Calculations on Mn2Pt3Ni5 [P4/mmm] with MACE-MPA-0 (machine-learned potential) yield an E_form of -0.08 eV atom⁻¹. With rev-vdW-DF2, we obtain for GePoTe [P21/m] an E_form of 0.05 eV atom⁻¹. With DFT-PBEsol, we obtain for Ce2CN2O2 [No. 164] (on the lattice of Yb2CN2O2) a magnetization M of 0.28 μB per atom. With EAM (force field), we obtain for TiTa4Fe5 [P4/mmm] (+2.4% biaxial strain in the (001) plane, other dimensions held) a strain energy of 16.83 meV/atom and a mean in-plane stress σ_∥ (positive = tensile) of 7.732 GPa. With rev-vdW-DF2, we obtain for Zn2Al2Te5 [No. 164] a density of electronic states g(E) within roughly 0.2 eV on either side of the Fermi level of 0.199 states/eV per atom. Calculations on Sc2Co9Ga [No. 123] with DFT (LDA) (remark: doubtful: it includes the strain energy of another functional's geometry) yield an E_form of -0.10 eV atom⁻¹. With DFT-r2SCAN, we obtain for PbMoF6 [No. 149] (+3% uniaxial strain along [0001], other dimensions held) a magnetization M of 0.25 μB per atom. Calculations on Mn3FeSn2F12 [No. 5] with DFT-HSE06 yield a magnetization M of 1.06 μB per atom. With HISS+SOC, we obtain for Au5Sn [R32] a calculated energy band gap of 0.00 eV. Experimentally, Au5Sn (R32) has a band gap of 0 eV (a metal, no gap). With Hartree-Fock, we obtain for CaSnC2O6 [No. 148] (-1.5% biaxial strain in the (0001) plane) a calculated energy band gap of 11.10 eV. Calculations on W3MoO12 [No. 107] (-2% biaxial strain in the (110) plane) with PET-MAD-S 1.6 (machine-learned potential) yield a strain energy of 7.157 meV/atom and a mean in-plane stress σ_∥ (positive = tensile) of -4.221 GPa. Calculations on PbCd3SeTe3 [No. 25] (+1% biaxial strain in the (001) plane) with DFT-HSE06 (remark: doubtful) yield a harmonic average of the effective mass of holes over crystal directions of 0.804 m₀. Calculations on CaNbVO6 [Cm] (+4.5% shear strain between [010] and [100]) with WC (remark: doubtful) yield a harmonic average of the effective mass of holes over crystal directions of 3.447 m₀. With PET-OMat-S (machine-learned potential), we obtain for alpha-TiCu4 (+3% biaxial strain in the (001) plane) an atomic volume of 12.8 Å³ per atom. Calculations on 211 MAX phase Nb2AlC (+1.2% shear strain between [1-100] and [11-20]) with DFT (LDA) yield a density of electronic states g(E) within roughly 0.2 eV on either side of the Fermi level of 0.403 states/eV per atom. Calculations on SrCuSe2 [No. 63] with DFT-PBEsol yield an atomic volume of 25.4 Å³ per atom. Calculations on AuCl3 [P21/c] (-1.5% uniaxial strain along [100]) with rev-vdW-DF2 yield an atomic volume of 26.1 Å³ per atom. When unstrained AuCl3 (P21/c) is measured, the volume is 26.81 Å³/atom (diffraction). With r2SCANh, we obtain for Zr2SnSSe5 [No. 8] (+1.6% biaxial strain in the (001) plane) a calculated minimum direct band gap of 0.979 eV. Calculations on AgH4C2N3O2 [No. 14] with rVV10 yield a calculated minimum direct band gap of 2.104 eV. Calculations on Zr2GeAs3 [No. 115] with DFT-PBEsol yield a density of electronic states g(E) within roughly 0.2 eV on either side of the Fermi level of 0.324 states/eV per atom, a G_VRH of 53.89 GPa, a Hill-averaged Young's modulus of 140.7 GPa, an elastic stiffness coefficient c11 of 201.8 GPa, an elastic stiffness coefficient c12 of 91.43 GPa and an elastic stiffness coefficient c13 of 65.67 GPa. Calculations on BeCAs2 [I-42d] with DFT-PBEsol yield an atomic volume of 15.1 Å³ per atom. With DFT (LDA), we obtain for Au3Mg4 [I4/mmm] (remark: doubtful: it includes the strain energy of another functional's geometry) an E_form of -0.44 eV atom⁻¹. With DFT-PBEsol, we obtain for Sr2ErPt4Si3 [No. 115] a max. atomic spin moment m_s of 2.549 Bohr magnetons. With DFT-PBEsol, we obtain for FeCu2Co2Pt4 [Cm] an atomic volume of 12.9 Å³ per atom. Calculations on ZnS [No. 186] (at 2.5 GPa) with DFT-r2SCAN yield an atomic volume of 19.0 Å³ per atom. Measurements on ZnS (16-layer polytype, P63mc) at ambient pressure find a volume of 19.78 Å³/atom (diffraction). With DFT-PBEsol, we obtain for BiNi2GaO6 [R3] (-3.6% biaxial strain in the (11-20) plane, other dimensions held) a density of electronic states g(E) within roughly 0.2 eV on either side of the Fermi level of 0.361 states/eV per atom, a spin polarization ratio near the Fermi energy of -17.72 %, a max. atomic spin moment m_s of 0.911 Bohr magnetons, a strain energy of 32.90 meV/atom and a mean in-plane stress σ_∥ (positive = tensile) of -15.19 GPa. Calculations on ZnInGaSe3Te [No. 1] (-2.4% uniaxial strain along [100]) with revM06 yield a calculated energy band gap of 3.41 eV. With PET-OMat-S (machine-learned potential), we obtain for Co7Sn [Fm-3m] (remark: without LO-TO splitting) a highest optical phonon frequency at Γ of 297 cm^-1. Calculations on Ti2FeIr2PdAl2 [No. 115] with PET-OMat-S (machine-learned potential) (remark: without LO-TO splitting) yield a highest optical phonon frequency at Γ of 366 cm^-1. Calculations on C14H4Te12 [No. 4] with r2SCAN+D3(BJ) yield a harmonic average of the effective mass of holes over crystal directions of 0.831 m₀. Calculations on InAs [No. 205] with PET-OMat-S (machine-learned potential) yield a G_VRH of 24.43 GPa, a Hill-averaged Young's modulus of 62.29 GPa, an elastic stiffness coefficient c11 of 79.44 GPa, an elastic stiffness coefficient c12 of 29.44 GPa, an elastic stiffness coefficient c44 of 24.06 GPa and a Poisson's ratio from the Hill-averaged bulk and shear moduli of 0.275. Experiment gives InAs (F-43m) a shear modulus of 30.5 GPa (isotropic average), a Young's modulus of 76 GPa (polycrystal) and a Poisson's ratio of 0.282 (isotropic average of measured elastic constants). Calculations on CaCuAsF [P4/nmm] (on the lattice of SrCuAsF) with DFT-HSE06 yield a calculated energy band gap of 0.00 eV.